{"formula": "C2CuK", "sg": "P42/mmc, no. 131", "case": "sodium on the potassium site, 1 out of 8", "xc": "PBEsol", "theoretical max. energy gap near EF [eV]": 1.739, "theoretical HOMO-LUMO gap [eV]": 1.739}
{"formula": "InGa3Te3S", "sg": "P3m1", "case": "neutral In-on-S antisite, 32-atom cell", "xc": "rVV10", "theoretical max. energy gap near EF [eV]": 0.217, "theoretical HOMO-LUMO gap [eV]": 0.000}
{"formula": "CsCuK4O2Se", "sg": "P4/mmm, no. 123", "case": "arsenic on the oxygen site, 1 out of 8", "xc": "HSE06", "remark": "doubtful", "theoretical max. energy gap near EF [eV]": 1.053}
{"formula": "chalcopyrite As2MgSi", "sg": "I-42d, no. 122", "case": "tin on the magnesium site, 1 out of 10", "xc": "HSE06", "theoretical max. energy gap near EF [eV]": 1.020, "theoretical HOMO-LUMO gap [eV]": 0.210, "experiment": "undoped As2MgSi (I-42d): optical gap 1.83 eV (at an unstated temperature)"}
{"formula": "triclinic CaGe2O5", "xc": "PBEsol0", "theoretical max. energy gap near EF [eV]": 5.289, "theoretical HOMO-LUMO gap [eV]": 5.289}
{"formula": "O4SnSr2", "sg": "P42/ncm, no. 138", "case": "calcium on the strontium site, 1 out of 8", "xc": "HSE06", "theoretical max. energy gap near EF [eV]": 4.645, "theoretical HOMO-LUMO gap [eV]": 4.645, "experiment": "undoped O4SnSr2 (Cmce): optical gap 4.6 eV (roughly, at an unstated temperature, by optical absorption)"}
{"formula": "Ge2PtSe2Te2", "case": "antimony on the germanium site in a sheet, 1 out of 10", "xc": "r²SCAN", "theoretical max. energy gap near EF [eV]": 0.793, "theoretical HOMO-LUMO gap [eV]": 0.000}
{"formula": "O5TaV", "sg": "Pnma, no. 62", "case": "rhenium on the tantalum site, 1 out of 4", "xc": "r2SCAN+rVV10", "theoretical max. energy gap near EF [eV]": 1.378, "theoretical HOMO-LUMO gap [eV]": 0.000}
{"formula": "O5VY2", "sg": "C2/c, no. 15", "case": "calcium on the vanadium site, 1 out of 4", "xc": "r²SCAN", "theoretical max. energy gap near EF [eV]": 2.356, "theoretical HOMO-LUMO gap [eV]": 0.356}
{"formula": "F6HfLi2", "sg": "P-31m, no. 162", "case": "neutral hydrogen in an interstitial position, supercell of 27 atoms", "xc": "HSE06", "remark": "doubtful: the cell's symmetry or starting geometry may have kept it from a lower structure", "theoretical max. energy gap near EF [eV]": 7.203, "theoretical HOMO-LUMO gap [eV]": 1.995, "maximum atom-resolved spin moment [Bohr magnetons]": 0.116}
{"formula": "PtSSe7Sn3", "sg": "P1, no. 1", "case": "tellurium on the selenium site (site 7 of 7), 1 out of 14", "xc": "GW (G0W0 from r2SCAN)", "remark": "doubtful", "theoretical max. energy gap near EF [eV]": 0.656, "theoretical HOMO-LUMO gap [eV]": 0.656}
{"formula": "MgTe5Zn4", "sg": "I-4m2, no. 119", "case": "gallium on the zinc site (site 1 of 2), 1 out of 12", "xc": "LDA", "theoretical max. energy gap near EF [eV]": 0.925, "theoretical HOMO-LUMO gap [eV]": 0.000}